rhombohedral KNCO (space group R3m) was studied in vdW-DF2, where its volume equals 20.0 Å³ per atom. Within mBEEF, orthorhombic SrCuH3 (strontium copper hydride) (space group Cmc2_1) is found to have a hole conductivity effective mass (directional harmonic mean) of 0.558 m₀. In experiments on unstrained TaNi3 (D022, I4/mmm), a = 3.627, c = 7.455 Å. Within r2SCAN, D022 TaNi3 (biaxial ε_∥ = -3.6%, (001) plane) is found to have a lattice constant a of 3.470 angstrom, a unit-cell parameter c of 7.685 angstrom, a D_calc of 12.82 g/cm^3, a mean nearest-neighbour distance of 2.453 angstrom, a smallest first-neighbour distance of tantalum of 2.453 angstrom and a distance from tantalum to the furthest atom in its first coordination sphere of 2.589 angstrom. monoclinic Y6In3PN2 (space group C2/m) (at the lattice parameters of Sc6In3PN2) was studied in HSE12s, where its calculated energy band gap equals 0.00 eV. Within SOGGA11, rhombohedral MgLa2HfO6 (magnesium lanthanum hafnium oxide) (space group R-3) is found to have an electron band mass of 2.48 m₀. Within HSE06, triclinic Cu2CdSiS2TeSe (space group P1) is found to have a frequency of the highest optical mode at Γ in the computed cell of 491.6 cm^-1 and an energy of mixing ΔE_mix (reference states: Cu2CdSiS2Se2 and Cu2CdSiS2Te2, both in space group C2) of 6.186 meV per atom. Within r2SCAN+D3(BJ), rhombohedral Ti2NbSe6 (titanium niobium selenide) (space group R-3) is found to have a D_calc of 5.604 g/cm^3, a mean nearest-neighbour distance of 2.556 angstrom, a lattice constant a of 6.085 angstrom, a unit-cell parameter c of 18.36 angstrom and a mean bond length at the Ti site for 6-fold coordination of 2.552 angstrom. Within r2SCAN, tetragonal AgNiGaAl intermetallic (space group P4mm) is found to have a volume of 14.1 Å³ per atom. Co2AlRu3Cu2 (space group I4mm) was studied in optB86b-vdW (remark: doubtful: it includes the strain energy of another functional's geometry), where its energy of mixing ΔE_mix (reference states: CoRu2Cu and CoAl2Cu, both in space group P4/mmm) equals -34.07 meV per atom. Within optB88-vdW, rhombohedral MoV2S6 (molybdenum vanadium sulfide) (space group R-3) ([11-20] axis strained uniaxially by +0.8%) is found to have a density of states within about 0.2 eV of the Fermi energy of 0.655 states/eV per atom. Within HSE06, tetragonal La3AuGa2 intermetallic (space group P4/mmm) (biaxial ε_∥ = -0.75%, (001) plane) is found to have a calculated energy band gap of 0.00 eV. Measurements on CaSnO3 (Pnma) find a shear modulus of 89.3 GPa (powder, ultrasonic interferometry). Measurements on CaSnO3 (orthorhombic, Pnma) find a longitudinal speed of sound of 6.97 km/s (polycrystal). Measurements on CaSnO3 (perovskite structure, Pnma) find a transverse speed of sound of 3.87 km/s (polycrystal). post-perovskite CaSnO3 was studied in PBEsol, where its isotropic shear modulus μ (Hill approximation) equals 71.76 GPa, its polycrystalline Young's modulus (Hill) equals 184.1 GPa, its Voigt-Reuss-Hill Poisson ratio ν_VRH equals 0.283, its polycrystalline longitudinal elastic wave velocity v_l equals 6.484 km s⁻¹ and its S-wave velocity of the polycrystalline material equals 3.569 km s⁻¹. trigonal ordered ZnS0.75Te0.25 (space group P3m1) was studied in r2SCAN, where its lowest optical phonon frequency at Γ (imaginary shown as negative) equals 42.13 cm^-1, its Tr(κ_L)/3 at 300 K equals 10.30 W/mK, its κ_lat ⊥ c at 300 K equals 11.49 W/mK, its lattice thermal conductivity κ_L along c at 300 K equals 7.930 W/mK and its average lattice thermal conductivity of the isotopically pure crystal at 300 K equals 10.72 W/mK. Within r2SCAN, tetragonal Zr2PdAu3 intermetallic (space group P4mm) is found to have a lowest optical phonon frequency at Γ (imaginary shown as negative) of 63.07 cm^-1. trigonal RaCd2Sb2 (radium cadmium antimonide) (space group P-3m1) (at 4 GPa) was studied in HSE06, where its calculated energy band gap equals 0.68 eV. Within PET-OMat-S (machine-learned potential), orthorhombic CsRhS2 (cesium rhodium sulfide) (space group Immm) is found to have an isotropic shear modulus μ (Hill approximation) of 7.43 GPa, a polycrystalline Young's modulus (Hill) of 20.24 GPa, a frequency of the highest optical mode at Γ in the computed cell of 408.1 cm^-1, a Voigt-Reuss-Hill Poisson ratio ν_VRH of 0.362, a polycrystalline longitudinal elastic wave velocity v_l of 2.878 km s⁻¹ and a S-wave velocity of the polycrystalline material of 1.337 km s⁻¹. Within WC, tetragonal Ca4BiSe2I (space group I4/mmm) is found to have an E_form of -1.58 eV/atom. Within PET-MAD-S 1.6 (machine-learned potential), orthorhombic Hg6S5Se (space group Pmm2) is found to have a lowest optical phonon frequency at Γ (imaginary shown as negative) of 17.69 cm^-1. Within MACE-MPA-0 (machine-learned potential), monoclinic Mg2La2CuAgP4 (space group Cm) is found to have a volume of 21.3 Å³ per atom. Within EAM (force field), AlCu (space group P6/mmm) (+1.2% uniaxial strain along [1-100]) (remark: without LO-TO splitting) is found to have a highest optical phonon frequency at Γ of 378 cm^-1. cubic Cs2Pt intermetallic (space group Fm-3m) was studied in PBEsol, where its lowest optical phonon frequency at Γ (imaginary shown as negative) equals 55.33 cm^-1, its Tr(κ_L)/3 at 300 K equals 0.851 W/mK and its average lattice thermal conductivity of the isotopically pure crystal at 300 K equals 0.851 W/mK. Within LDA, Ar (space group Pm-3n) is found to have a lowest optical phonon frequency at Γ (imaginary shown as negative) of 19.43 cm^-1. MgLaCu2 (space group Fm-3m) was studied in SevenNet-l3i5 (machine-learned potential), where its volume equals 20.4 Å³ per atom. triclinic Lu3InO4F4 (space group P1) was studied in r2SCAN, where its relative permittivity ε_r (electronic contribution, averaged over directions) equals 3.219 and its polarization-averaged long-wavelength refractive index equals 1.794. Within r2SCAN, rhombohedral HfInSe2 (hafnium indium selenide) (space group R-3m) is found to have a density of states within about 0.2 eV of the Fermi energy of 0.420 states/eV per atom, a mean carrier speed at the Fermi energy of 5.801 10⁵ m/s, a free-carrier plasma energy averaged over all directions of 4.051 eV, a ħω_p,ab of 4.814 eV, an ω_p ∥ c of 1.699 eV and a bulk resistivity × MFP, directional mean of 20.44 10⁻¹⁶ Ω m². monoclinic Ti2HgIBr3 (space group Cm) was studied in r2SCAN (remark: doubtful: the gap is so narrow that the bands may be inverted), where its hole conductivity effective mass (directional harmonic mean) equals 1.756 m₀. Within PBEsol+D3(BJ), monoclinic ordered Mg0.5Zn0.5Se0.5Te0.5 (space group Cc) (remark: doubtful: it includes the strain energy of another functional's geometry) is found to have an energy of mixing ΔE_mix (reference states: Zn2SeTe and Mg2SeTe, both in space group I-42d) of 9.804 meV per atom. Within PBEsol, In3Al3P5Bi (space group Cm) is found to have a volume of 24.5 Å³ per atom. Experimentally, SiC (4H, P63mc) at ambient pressure has a band gap of 3.23 eV (indirect). 4H-SiC (space group P63mc) (at 10 GPa) was studied in QSGW, where its calculated energy band gap equals 3.51 eV. When BaS3 (P-421m) is measured, the optical gap is 2.6 eV (give or take 0.1, at room temperature, from a Tauc plot of transmittance, on a polycrystalline film). Within HSE06, BaS3 (space group Aea2) is found to have a calculated lowest direct bandgap of 2.244 eV. rhombohedral ordered In0.2Sc0.2Al0.6N (space group R3m) ([0001] axis strained uniaxially by +1.2%) was studied in HSE06, where its calculated lowest direct bandgap equals 2.630 eV, its strain energy equals 1.866 meV per atom and its applied uniaxial stress (σ > 0 for tension) equals 4.113 GPa. Within PET-OMAD-S+D3(BJ) (machine-learned potential), hexagonal ordered AgGa0.5Al0.5O2 (space group P-6m2) is found to have an isotropic shear modulus μ (Hill approximation) of 52.81 GPa, a polycrystalline Young's modulus (Hill) of 143.2 GPa, an elastic stiffness constant C11 of 279.2 GPa, an elastic stiffness constant C12 of 89.21 GPa, an elastic stiffness constant C13 of 78.27 GPa and an elastic stiffness constant C33 of 480.3 GPa.